Computed values

Formula	Symmetry	Case	observed	Theory	Remark	Result
ZnInPt2	Pmmm, No. 47	-	-	HSEsol+SOC	doubtful	mean Fermi velocity ⟨vF⟩ 11.12 10⁵ m/s
ZrSi2C3	P3m1, No. 156	-	-	HISS	-	calculated band gap 1.65 eV
Pd2ZrSr	P4/mmm, No. 123	-	-	rSCAN	-	calculated band gap 0.00 eV
Li2B	R-3m, No. 166	in the unit cell of Mg2B	-	r2SCAN	-	mean NN distance 2.401 angstrom; first-shell ⟨d⟩ at the Li site 2.896 angstrom
Zn2Cd2S3Te	R3m, No. 160	-1% biaxial strain parallel to (0001)	-	SG4	-	atomic volume 23.6 Å3/atom
Ga3Co4Mn	R-3m, No. 166	-2.4% biaxial strain parallel to (0001)	-	HSE06	doubtful: the run may have ended in a false, metastable or unconverged electronic or spin state	magnetic moment per atom 1.24 μB per atom
GaNbCl6	R-3, No. 148	-	-	optB88-vdW	-	atomic volume 26.7 Å3/atom
GaCo3Sc2	R-3m, No. 166	uniaxial [1-100] strain of +1%	-	HSE06	-	calculated band gap 0.00 eV
ordered In0.75Ga0.25Se	R3m, No. 160	-	-	PET-OMAD-S+D3(BJ) (machine-learned potential)	-	atomic volume 26.2 Å3/atom
GaLi3Ca2	Cm, No. 8	in the unit cell of Ca2Au3Ga	-	PBEsol	-	electronic DOS in a window of about ±0.2 eV centered on the Fermi energy 0.653 states/eV per atom; directionally averaged bare plasma frequency 3.024 eV; bulk resistivity × MFP, directional mean 19.12 10⁻¹⁶ Ω m²
ZnAlAsSe	R3m	-1% biaxial strain in the (0001) plane	-	r2SCAN	-	lattice strain Δd/d0 of the (0001) planes 0.542 %
Co7Al	Fm-3m	+1.5% uniaxial strain along [001]	-	MEAM (force field)	-	atomic volume 12.0 Å3/atom
Zn2Si2P3Sb	C2	-	-	PBEsol	doubtful	static dielectric constant κ 14.2
BiAu2In	Pm, No. 6	at 8 GPa	-	PET-OMat-S (machine-learned potential)	doubtful: it relaxed to a cell whose proportions differ from the given one's by over 8%; without LO-TO splitting	ω_max(Γ) 140 cm⁻¹
beta-cristobalite SiO2	I-42d, No. 122	-	SiO2 (P3221): thermal conductivity = 10.4 W/(m K) (along c, 300 K, TPRC recommended value from measurements); SiO2 (amorphous, fused silica (transparent)): thermal conductivity = 1.38 W/(m K); SiO2 (low quartz, P3121): thermal conductivity = 6.2 W/(m K) (single crystal, in the basal plane, 298 K)	r2SCAN	doubtful: two programs disagree under PBEsol	direction-averaged lattice contribution to the thermal conductivity at 300 K 13.27 W/m-K; phonon thermal conductivity perpendicular to the c-axis at 300 K 13.80 W/m-K; phonon thermal conductivity along the c-axis at 300 K 12.21 W/m-K; κl,avg (300 K, no isotope scattering) 13.29 W/m-K
Nb2LuLaO8	I-4, No. 82	-	-	HSE06	-	calculated direct gap Eg,dir 5.650 eV